G0W0 from r²SCAN predicts that hexagonal Ru₆LiP₄ (space group P6̄m2) has an excited-electron lifetime at 2 eV from one-shot GW of 5.4 fs, an electron inelastic mean free path λ at 2 eV in the G0W0 approximation of 1.4 nm, an electron inelastic mean free path λ at 5 eV in the G0W0 approximation of 0.7 nm, a G0W0 hole lifetime at 2 eV of 2.9 fs and a hole λ_inel (2 eV, G₀W₀) of 0.6 nm. HSE06 hybrid DFT gives orthorhombic VIn₂O₅ (space group Pna2₁) (remark: without scattering by spins, k-mesh untested) a lattice contribution to the a-axis thermal conductivity at room temperature (HSE06 + BTE) of 5.04 W/(m·K), a lattice contribution to the thermal conductivity along b at room temperature (Boltzmann transport, HSE06 hybrid functional) of 3.96 W/(m·K), a c-axis lattice thermal conductivity at room temperature from the Boltzmann transport equation with HSE06 of 5.35 W/(m·K), a mean phonon thermal conductivity κph at room temperature for isotopically pure material (Boltzmann transport, HSE06) of 4.79 W/(m·K) and a lattice contribution to the thermal conductivity at room temperature, maximum over all directions (Boltzmann transport, HSE06) of 5.35 W/(m·K). r2SCAN meta-GGA predicts that the rock-salt ThN(100) surface has a work function of 2.2 eV. Experiment gives ThN (Fm-3m) a work function of 3.1 eV. r²SCAN+rVV10 gives tetragonal GeS₂ (space group P4₂/nmc) a volume of 22 Å³ per atom. Measurements on GeS2 (I-42d) find a volume of 22.88 Å³/atom (diffraction).